At the vdW-DF-cx level, a freestanding sheet of CdPb5O6 (cadmium lead oxide) shows an ionization energy of 4.62 eV. According to DFT-r2SCAN, KCaBi intermetallic [P4/nmm] has a theoretical lowest direct band-gap energy E_dir of 1.552 eV. According to DFT-PBEsol, Bi2GeO5 [Cmc21] (biaxial ε_∥ = -2%, (100) plane) has a m_h* (harmonic average over directions) of 1.831 m0, an E_strain of 4.610 meV/atom and a mean in-plane normal stress in the tension-positive convention of -2.362 GPa. According to OFR2, WAl5 [R32] has a mean density of states in a window of roughly ±0.2 eV centred on E_F of 0.261 states/eV per atom. At the r²SCAN+rVV10 level, ZrV2Se4Te2 [P3m1] (in the ferromagnetic phase) shows a magnetic moment of 0.26 μB/atom. According to PET-OMat-S (machine-learned potential), Rh4Co5Ni [P-6m2] has a lowest q = 0 optical phonon frequency ν_opt (minus sign if imaginary) of 42.40 cm-1. At the DFT-r2SCAN level, Mn7NiN2 (manganese nickel nitride) [P4/mmm] shows a magnetic moment of 2.16 μB/atom. At the DFT (LDA) level, Fe2PtAlC [P4/mmm] (remark: doubtful) shows a second-order elastic constant C44 of 47.14 GPa, a MAE (positive for easy axis) of -0.277 meV/atom, an E_MCA/V (easy axis positive) of -4.002 MJ/m³, a local orbital moment on the most magnetic species of -0.012 μ_B, a Poisson's ratio (Hill) of 0.341 and a longitudinal wave speed c_L in a polycrystal of 5.901 km s⁻¹. According to rev-vdW-DF2, SnReS3Se [C2/m] has an average volume per atom of 20.9 Å³/atom. At the DFT-PBEsol level, MnAl2 intermetallic [P4/mmm] shows a longitudinal wave speed c_L in a polycrystal of 7.421 km s⁻¹, a polycrystalline transverse sound velocity of 4.485 km s⁻¹ and a θ_D from elastic constants of 590.9 K. At the DFT-PBEsol level, CaPdGa4 [Cmcm] shows an average volume per atom of 18.2 Å³/atom. According to DFT-r2SCAN, NbPt3 intermetallic [Pm-3m] ([001] axis strained uniaxially by +1.5%) has an average volume per atom of 15.7 Å³/atom. When unstrained NbPt3 (P21/m) is measured, the volume is 15.35 Å³/atom (diffraction). At the DFT-PBEsol level, NiAs-type NbS [P63/mmc] (+1.5% uniaxial strain along [1-100]) shows a mean density of states in a window of roughly ±0.2 eV centred on E_F of 0.652 states/eV per atom, a Fermi velocity averaged over the Fermi surface of 5.245 10⁵ m/s, an E_strain of 1.546 meV/atom and a σ_uniaxial (tensile > 0) of 2.399 GPa. According to DFT-r2SCAN, TaCrNb2C4 [C2/m] has a mean density of states in a window of roughly ±0.2 eV centred on E_F of 0.315 states/eV per atom, a spin polarization near E_F of -3.97 % and a maximum local spin moment of 2.343 μ_B. According to PET-OMAD-S (machine-learned potential), Au2Zn3Ga3 [R32] has a G_Hill of 32.93 GPa, an isotropic Young's modulus in the Voigt–Reuss–Hill (VRH) scheme of 88.81 GPa, a second-order elastic constant C11 of 140.9 GPa, a second-order elastic constant C12 of 75.35 GPa, a second-order elastic constant C13 of 76.70 GPa and a second-order elastic constant C33 of 139.5 GPa. At the DFT-PBEsol level, Au2CuAgIn4Te8 [Amm2] (+2% biaxial strain in the (001) plane) shows an average volume per atom of 32.1 Å³/atom. At the EAM (force field) level, A15 Zr3Au (biaxial ε_∥ = +3%, (111) plane) shows an E_strain of 0.570 meV/atom and a mean in-plane normal stress in the tension-positive convention of 0.264 GPa. According to PET-MAD-S 1.6+D3(BJ) (machine-learned potential), HfTeSe4 [C2/m] has an E_f of -0.76 eV per atom. According to DFT-r2SCAN, MgLaPd4In2 intermetallic [R-3m] has a mean density of states in a window of roughly ±0.2 eV centred on E_F of 0.437 states/eV per atom. At the rVV10 level, C9Fe3O9Te2 [P-1] (external pressure of 1.5 GPa) (remark: doubtful) shows an average electron effective mass of 3.68 m0. At the PBEsol+D3(BJ) level, CdHg3Mg4S2Se6 [Cm] ([010] axis strained uniaxially by -2%) shows an average electron effective mass of 0.09 m0. At the DFT-PBEsol level, DyCuPb [P42/mmc] shows a magnetic moment of 1.60 μB/atom. At the WC level, VPO5 [P42/mbc] (+2% uniaxial strain along [001], other dimensions held) shows an E_strain of 2.951 meV/atom and a σ_uniaxial (tensile > 0) of 3.832 GPa. According to rev-vdW-DF2, Zr3W3C5 [Cm] (-2% biaxial strain in the (001) plane) has an average volume per atom of 12.2 Å³/atom.